Simulation summary

| formula | symmetry | case | experimental value | theory | calculated band-gap energy [eV] |
|---|---|---|---|---|---|
| Sr4Ti3O10 | I4/mmm, #139 | pressurized to 9 GPa | Sr4Ti3O10 (I4/mmm): band gap 3.39 eV (film, 49.3 nm, in the basal plane, ellipsometry and reflectivity) | HSE | 3.38 |